{"formula": "SnGe₇Se₃Te₅", "sg": "Pm, No. 6", "case": "neutral germanium vacancy (V(Ge)) (site 1 of 7), periodic cell with 32 atoms", "xc": "DFT-r2SCAN", "average displacement of first-nearest-neighbor atoms away from the defect site [Å]": 0.084, "greatest distance moved by any host atom [Å]": 0.391}
{"formula": "LaPt2Zn2", "sg": "P4/mmm", "case": "neutral Pt vacancy, 30-atom cell, from the pure elements", "xc": "DFT-HSE06", "remark": "doubtful: it includes the strain energy of another functional's geometry", "ΔEf [eV]": 2.45}
{"formula": "double perovskite Ba₂YOsO₆", "case": "hafnium dopant on an yttrium site (Hf(Y)), site fraction 1/4", "xc": "DFT-PBEsol", "remark": "not the ground state; doubtful", "N(E) within ~0.4 eV of EF [states/eV per atom]": 0.220, "spin polarisation in the vicinity of the Fermi level [%]": -3.00, "total spin moment per cell [Bohr magnetons]": 4.905}
{"formula": "Co₃Zn", "sg": "P6̄m2, No. 187", "xc": "HSE12s", "remark": "doubtful: the cells may be in different spin or electronic states, so their differences needn't come from the stated change", "N(E) within ~0.2 eV of EF [states/eV per atom]": 0.332, "spin polarisation in the vicinity of the Fermi level [%]": -45.84, "largest local spin magnetic moment μ_spin [Bohr magnetons]": 2.296}
{"formula": "La₅Sn₃Br", "sg": "P6₃/mcm, No. 193", "case": "neutral tin vacancy (V(Sn)), 36-atom cell, chemical potentials of the pure elements", "xc": "DFT-PBEsol", "ΔEf [eV]": 2.99}
{"formula": "CsLiTiF₆", "sg": "P312, No. 149", "xc": "PET-MAD-S 1.6 (machine-learned potential)", "elastic stiffness c44 [GPa]": 13.96, "Poisson's ratio (Hill)": 0.310, "longitudinal wave velocity of the polycrystalline aggregate [km s⁻¹]": 3.718, "S-wave velocity of the polycrystalline material [km s⁻¹]": 1.949, "Debye temperature derived from elastic moduli [K]": 251.8}
{"formula": "BaMg₆Ga₄", "sg": "P6̄m2, No. 187", "case": "neutral magnesium vacancy (V(Mg)) (11-fold site), periodic cell with 33 atoms", "xc": "r²SCAN+SOC", "N(E) within ~0.4 eV of EF [states/eV per atom]": 0.318}
{"formula": "Mg3NiIn3Ge2", "sg": "P-62m", "xc": "DFT-HSE06", "theoretical band gap Eg [eV]": 0.00}
{"formula": "(110)-oriented CaScHf₂N₄ surface", "sg": "Imma, No. 74", "case": "d_slab = 11.4 Å", "xc": "MS0", "work function Φ [eV]": 1.81}
{"formula": "MnAl10Au2", "sg": "C2/m", "case": "far pair", "xc": "DFT (LDA)", "remark": "doubtful: it includes the strain energy of another functional's geometry", "pair interaction energy E_int (negative values indicate attraction) [eV]": 0.217}
{"formula": "TaWMo₃", "sg": "I4mm, No. 107", "case": "zirconium dopant on a tungsten site (Zr(W)), site fraction 1/5", "xc": "DFT-r2SCAN", "N(E) within ~0.4 eV of EF [states/eV per atom]": 0.436}
{"formula": "Ir3RhAl12", "sg": "Imm2", "xc": "DFT-r2SCAN", "mean Rh–neighbor distance (11 nearest neighbors) [Å]": 2.656}
{"formula": "CaPbSn₂O₆", "sg": "Amm2, No. 38", "xc": "DFT-r2SCAN", "unit cell dimension a [Å]": 3.809, "cell parameter along the b axis [Å]": 7.744, "c-axis lattice parameter [Å]": 9.601}
{"formula": "(010)-oriented MgBe₂S₃ surface", "sg": "Cc, No. 9", "case": "d_slab = 10.9 Å", "xc": "DFT-HSE06", "ionization potential [eV]": 6.77}
{"formula": "Ba₂UMnS₂O₄", "sg": "I4/mmm, No. 139", "xc": "DFT-HSE06", "remark": "doubtful", "reciprocal of the direction-averaged inverse hole effective mass [m_0]": 0.993}
{"formula": "RuTlF6", "sg": "R-3m", "case": "(11-20) surface, 15.5 Å film", "xc": "SCAN+rVV10", "largest local spin magnetic moment μ_spin [Bohr magnetons]": 2.145}
{"formula": "Sc6IrAs2", "sg": "P-62m", "case": "(10-10) surface, 19.0 Å film", "xc": "DFT-r2SCAN", "work function Φ [eV]": 3.06}
{"formula": "Mg₆Se₄TeS", "sg": "Cm, No. 8", "xc": "DFT-r2SCAN", "reciprocal of the direction-averaged inverse hole effective mass [m_0]": 0.597, "isotropic shear modulus μ (Hill approximation) [GPa]": 17.66, "Young's modulus (Voigt–Reuss–Hill average) [GPa]": 47.33, "energy relative to the composition-weighted average of Mg₃Se₂Te and Mg₃Se₂S in their P3m1 forms [meV per atom]": 2.528, "Poisson's ratio (Hill)": 0.340, "longitudinal wave velocity of the polycrystalline aggregate [km s⁻¹]": 4.751}
{"formula": "Ba₂InO₃Br", "sg": "P4/nmm, No. 129", "xc": "DD-RSH-CAM", "theoretical widest DOS gap near the Fermi level EF [eV]": 4.584, "theoretical HOMO-LUMO gap [eV]": 4.584}
{"formula": "(001)-oriented Mn₅Co₆Si surface", "sg": "Immm, No. 71", "case": "d_slab = 17.8 Å", "xc": "DFT-PBEsol", "N(E) within ~0.2 eV of EF [states/eV per atom]": 0.859, "spin polarisation in the vicinity of the Fermi level [%]": 47.77, "largest local spin magnetic moment μ_spin [Bohr magnetons]": 3.258}
{"formula": "Mg4La2IrRh", "sg": "Amm2", "case": "Li substituting for Mg (next to 2 Ir, 5 La, 4 Mg and 1 Rh), 1 in 12", "xc": "r²SCAN+SOC", "N(E) within ~0.4 eV of EF [states/eV per atom]": 0.620}
{"formula": "(110)-oriented zinc polonide surface", "sg": "F4̄3m, No. 216", "case": "d_slab = 15.5 Å", "xc": "optB86b-vdW", "remark": "doubtful: it includes the strain energy of another functional's geometry", "surface energy per unit area [J m⁻²]": 0.34}
{"formula": "(001)-oriented orthorhombic perovskite strontium stannate surface", "sg": "Pnma, No. 62", "case": "d_slab = 11.4 Å", "xc": "rigid-ion Morse (force field)", "remark": "doubtful", "surface energy per unit area [J m⁻²]": 1.71}
{"formula": "BeCd₄Se₅", "sg": "I4̄, No. 82", "case": "phosphorus dopant on a selenium site (P(Se)) (next to 4 Cd), site fraction 1/15", "xc": "DFT-r2SCAN", "unit cell dimension a [Å]": 9.329, "c-axis lattice parameter [Å]": 5.929, "average nearest-neighbor distance at the 4-coordinate dopant site [Å]": 2.501, "per-atom volume change ΔV/V0 [%]": -0.674}
{"formula": "TaW₆Mo", "sg": "P4/mmm, No. 123", "case": "neutral tungsten antisite on the molybdenum site (W(Mo)), 32-atom cell, chemical potentials of the pure elements", "xc": "DFT-HSE06", "remark": "doubtful: it includes the strain energy of another functional's geometry", "ΔEf [eV]": 0.02}
{"formula": "Ag₂CuGa₂", "sg": "I4mm, No. 107", "xc": "DFT-PBEsol", "remark": "doubtful: it relaxed to a cell whose proportions differ from the given one's by over 8%", "N(E) within ~0.4 eV of EF [states/eV per atom]": 0.308}
{"formula": "(010)-oriented Ag₅Cu surface", "sg": "Cm, No. 8", "case": "d_slab = 5.6 Å", "xc": "DFT-r2SCAN", "theoretical band gap Eg [eV]": 0.00}
{"formula": "wurtzite-stannite Cu₂HgGeS₄", "case": "bismuth dopant on a germanium site (Bi(Ge)), site fraction 1/4", "xc": "DFT-r2SCAN", "theoretical widest DOS gap near the Fermi level EF [eV]": 0.564, "theoretical HOMO-LUMO gap [eV]": 0.000, "expt.": "undoped Cu2HgGeS4 (high-temperature orthorhombic, Pmn21): band gap = 1.6 eV"}
{"formula": "Sc₂S₂Te", "sg": "Immm, No. 71", "xc": "DFT (LDA)", "electron band mass [m_0]": 0.75}
{"formula": "(010)-oriented YWN₃ surface", "sg": "Pmc2₁, No. 26", "case": "d_slab = 11.8 Å", "xc": "DFT-HSE06", "conduction band minimum below the vacuum level [eV]": 3.29}
{"formula": "MgO2", "sg": "Pa-3", "xc": "DFT-HSE06", "theoretical widest DOS gap near the Fermi level EF [eV]": 6.518, "theoretical HOMO-LUMO gap [eV]": 6.518, "expt.": "MgO2 (Pa-3): optical gap = 4.41 eV (nanostructure, UV-Vis absorption)"}
{"formula": "(112̄0)-oriented InAl₄P₃Sb₂ surface", "sg": "R3m, No. 160", "case": "d_slab = 8.2 Å", "xc": "WC", "remark": "doubtful: it includes the strain energy of another functional's geometry", "surface energy per unit area [J m⁻²]": 0.66}